Calculated properties

* tetragonal Ti4VBi2 (I4/mcm, tetragonal): HSE density of states within about 0.4 eV of the Fermi level 0.580 states/eV per atom
* Ni2AuAgSn4 (C2/m), (010) surface, 6.1 Å film: HSE (remark: doubtful: it includes the strain energy of another functional's geometry) surface energy 1.0 J/m2
* GdPdSb, (10-10) film, about 8 Å thick, with Au for the outermost Pd: LDA+U work function 4.8 eV
* orthorhombic indium(II) iodide (InI2) (Pnna, orthorhombic), (001) surface plane, 5.5 Å film: r2SCAN+SOC (remark: doubtful: it includes the strain energy of another functional's geometry) surface energy 0.0 J/m2
* cubic Pd6Ag2B (Fm-3m, cubic): GGA-PBEsol (remark: without LO-TO splitting) top optical phonon 551 cm-1
* rhombohedral tin(IV) sulfide (SnS2) (R-3m, rhombohedral), palladium dopant on a tin site (PdSn) (site 2 of 2), 1 in 12: r2SCAN+D3(BJ) lattice constant a 3.648 Å, lattice constant c 53.04 Å, mean distance from the doped site to its 6 nearest neighbours 2.419 Å, change in volume per atom -1.655 %
* tetragonal HgAl2Po4 (I-4, tetragonal): HSE theoretical widest gap near the Fermi level 0.916 eV, theoretical gap between filled and empty levels 0.916 eV
* cubic NaO3Cl (P213, cubic): r²SCAN volume 14 Å³/atom; vs experiment: volume = 14.18 Å³/atom (diffraction)
* Ca3Ir2Si4 (C2/m), neutral Ir interstitial, 27-atom cell: DFT-LDA density of states within about 0.4 eV of the Fermi level 0.379 states/eV per atom
* monoclinic Ta2PtGe2 (C2/m, monoclinic): vdW-DF3-opt2 density of states within about 0.4 eV of the Fermi level 0.379 states/eV per atom
* orthorhombic Zr2Ag2InSn3 (Fmmm, orthorhombic): MS-PBEl density of states within about 0.4 eV of the Fermi level 0.442 states/eV per atom
* tetragonal NdZnAsO (P4/nmm, tetragonal), (101) surface plane, 3.6 Å film: HSE theoretical band gap 2.1 eV; vs experiment: bulk NdZnAsO (P4/nmm): band gap = 1.9 eV (optical)
* orthorhombic Li9BiSb2 (Immm, orthorhombic), (001) surface plane, 20.8 Å film: r²SCAN electron affinity 2.8 eV
* hexagonal SrAu2In (P63/mmc, hexagonal), neutral interstitial hydrogen (H_i), 32-atom cell, from the pure elements: DFT-LDA (remark: doubtful: it includes the strain energy of another functional's geometry) defect formation energy -0.6 eV
* tetragonal Pu2Ni2In (P4/mbm, tetragonal), (100) surface plane, 7.1 Å film: GGA-PBEsol (remark: not the ground state) mean distance to the nearest neighbour 2.573 Å, distance between the film's outermost nuclei 5.833 Å, shortest distance between two atoms 2.418 Å
* Ca8Bi5S (I-4), In substituting for Bi (site 1 of 2), 1 in 10: r²SCAN density of states within about 0.4 eV of the Fermi level 0.280 states/eV per atom